DFT results

| Formula | Space group | Case | Method | Remark | Formation energy [eV/atom] | lab value |
|---|---|---|---|---|---|---|
| Zr₃Ta₂Si₃ | P6₃/mcm, hexagonal | - | revTPSS | - | -0.88 | - |
| Pd2In | P63/mmc | - | PBE | - | -0.46 | Pd2In (Pnma): formation enthalpy -181.2 kJ/mol (powder, 320 K, liquid-tin solution calorimetry) |
| Tl₂LiInCl₆ | P4/mmm, tetragonal | - | PET-OMat-S (machine-learned potential) | - | -1.35 | - |
| Mo₃CrN₄ | P2/m, monoclinic | - | PBEsol | doubtful | -0.63 | - |
| NaLaHfZrO₆ | F-43m, cubic | - | r²SCAN | - | -3.45 | - |
| SrCaZr₂O₆ | P4/mmm, tetragonal | - | LAK | doubtful: it includes the strain energy of another functional's geometry | -3.54 | - |
| W₂In₂PC | Amm2, orthorhombic | - | PBEsol | - | 0.22 | - |
| Zr₁₀Cr₃Ge | Ama2, orthorhombic | - | PBE | - | -0.01 | - |
| WFeB₈ | C2/m, monoclinic | - | PBE+rVV10L | doubtful: it includes the strain energy of another functional's geometry | -0.11 | - |
| Ca₂PBr | P-6m2, hexagonal | - | PBEsol | - | -1.40 | - |
| In₂GaAs₂Sb | Cm, monoclinic | - | r²SCAN | - | -0.32 | - |
| Zn₂SSe | P3m1, trigonal | - | PBEsol | - | -0.72 | - |
| SnGe3Se4 | Cmmm | - | PBE | - | -0.26 | - |
| w-BN | P6₃mc, hexagonal | - | PBEsol+D3(BJ) | - | -1.43 | formation enthalpy -263.2 kJ/mol (powder, 298.15 K, fluorine bomb calorimetry) |
| AuInHf₂O₆ | P4/mmm, tetragonal | - | PBE | - | -2.00 | - |
| SbTaF8 | P2/m | - | r²SCAN | doubtful: it includes the strain energy of another functional's geometry | -2.89 | - |
| Hf₂Ti₅N₇ | C2/m, monoclinic | C2/m ordering, 52% unlike pairs | PBE | - | -1.80 | - |
| MnFeAlAs | P2₁, monoclinic | - | PBEsol | - | -0.24 | - |
| ZrTaSi₂ | Pmmm, orthorhombic | - | RPBE | - | -0.34 | - |
| Pd8Ge3Si | P-6m2 | - | SevenNet-0 (machine-learned potential) | - | -0.48 | - |
| FeNiGe₂O₆ | R-3, rhombohedral | - | RPBE | not the ground state; doubtful: it includes the strain energy of another functional's geometry | -1.10 | - |
| SrCaHf₂O₆ | Fm-3m, cubic | - | PBEsol | - | -3.31 | - |
| MoReSe₄ | - | two-dimensional structure | r²SCAN | doubtful: it includes the strain energy of another functional's geometry | -0.43 | - |
| CaSrTi2O6 | Pmm2 | - | PBE | doubtful: it includes the strain energy of another functional's geometry | -3.09 | - |
| BaBeSe2 | P3m1 | - | PBE | - | -0.91 | - |
| Mg₂HgZnO₄ | I4mm, tetragonal | - | PBE | - | -1.62 | - |
| LaYSc2O6 | R32 | - | PBEsol | doubtful: it includes the strain energy of another functional's geometry | -3.56 | - |
| Pb2HfTiO6 | P4mm | started as P4mm | LDA | - | -2.72 | - |
| BaSrZrPbO₆ | Pmm2, orthorhombic | - | PBEsol | doubtful: it includes the strain energy of another functional's geometry | -2.58 | - |
| VMnN | I-4m2, tetragonal | - | r²SCAN | doubtful: it includes the strain energy of another functional's geometry | -0.72 | - |
| Li2CrCoP2 | P-4m2 | - | PBE | - | -0.64 | - |
| Au₃Sn₃Si | Cm, monoclinic | - | r²SCAN+rVV10 | doubtful: it includes the strain energy of another functional's geometry | -0.03 | - |